Simulation summary

Task: estimate the HSE06 result for trigonal AlB3P2As2 (P3m1) (+2% equibiaxial strain in (0001)).
Answer: volume 15.0 Å³/atom

Q: What does PBEsol give for LiRh2Ga (Fm-3m)?
A: The volume is 12.6 Å³/atom.

Task: estimate the LDA result for rhombohedral ordered HgS0.2Se0.2Te0.6 (R3m) (+2% strain applied along the [0001] axis).
Answer: volume 31.1 Å³/atom

Task: estimate the PBEsol result for chalcopyrite CdGeP2 (I-42d) (-1% strain applied along the [001] axis).
Answer: volume 22.1 Å³/atom
Experiment gives unstrained CdGeP2 (I-42d) a volume of 22.15 Å³/atom (diffraction).

Q: What does PBEsol give for tetragonal RuCs2ClBr5 (I4mm)?
A: The volume is 31.9 Å³/atom.

Task: estimate the r2SCAN+D3(BJ)-ATM result for monoclinic SnGa3CN3 (Pm).
Answer: volume 12.5 Å³/atom

Q: What does LDA give for orthorhombic Zr2HfC (Cmmm)?
A: The volume is 17.6 Å³/atom.

Task: estimate the PBEsol result for orthorhombic ordered Mg0.2Cd0.8S0.4Se0.6 (Imm2) (+1.5% equibiaxial strain in (001)).
Answer: volume 26.4 Å³/atom

Task: estimate the rigid-ion Morse (force field) result for monoclinic ordered Mg0.75Zn0.25O (C2/m) (+0.8% equibiaxial strain in (010)).
Answer: volume 9.5 Å³/atom

Q: What does PBEsol give for tetragonal MoAuLiSe4 (I-4)?
A: The volume is 26.0 Å³/atom.

Q: What does optB88-vdW give for tetragonal LaOBr (P4/nmm)?
A: The volume is 21.7 Å³/atom.
Measurements on LaOBr (P4/nmm) find a volume of 21.31 Å³/atom (diffraction).

Q: What does PET-MAD-S 1.6+D3(BJ) (machine-learned potential) give for RhF3 (R-3c)?
A: The volume is 11.6 Å³/atom.
When it is measured, the volume is 11.64 Å³/atom (diffraction).